- chalcopyrite BeSiN2: MS-B86bl mean atomic volume 8.5 Å³/atom [observed: BeSiN2 (Pna21): volume 8.36 Å³/atom (diffraction)]
- Cs2AuCl (R3m): WC mean atomic volume 42.9 Å³/atom